First-principles data

When L12 Fe3Ga [Pm-3m] is calculated with MVS, the magnetization M is 1.85 μB per atom.

When cubic Pt7 Y1 [Fm-3m] is calculated with PET-OMAD-S (machine-learned potential), the bulk modulus K is 211 GPa.

We ran DFT (PBEsol) on PuAl2 [Fd-3m] (remark: not the ground state) and found that its ΔEf is -0.44 eV atom⁻¹. In the lab, it shows a formation enthalpy of -142.3 kJ/mol, or -0.4915 eV/atom (solution calorimetry).

We ran optPBE-vdW on rhombohedral Co2 Ga4 Sc1 [R-3m] (on the lattice of ScIr2Ga4) and found that its density of states N(E) averaged over approximately EF ± 0.2 eV is 0.754 states/eV per atom.

When monoclinic Ca1 Cl4 Ge1 [C2/m] is calculated with HSE06 hybrid DFT, the calculated direct gap Eg,dir is 4.069 eV.

We ran vdW-DF-cx on Tl2TeCl4Br2 [I4/mmm] and found that its cell volume per atom is 30.0 Å³/atom.

We ran DFT (PBEsol) on Nb2VSiGe5 [C2] and found that its Debye temperature ΘD from the average sound velocity is 526.1 K.

When hexagonal Cr1 Sn2 [P6_222] (+0.75% biaxial strain in the (0001) plane) is calculated with r2SCAN+SOC, the density of states N(E) averaged over approximately EF ± 0.2 eV is 0.625 states/eV per atom, the maximum site-projected spin moment is 3.465 μB and the maximum on-site orbital magnetic moment (absolute value) is 0.018 μB.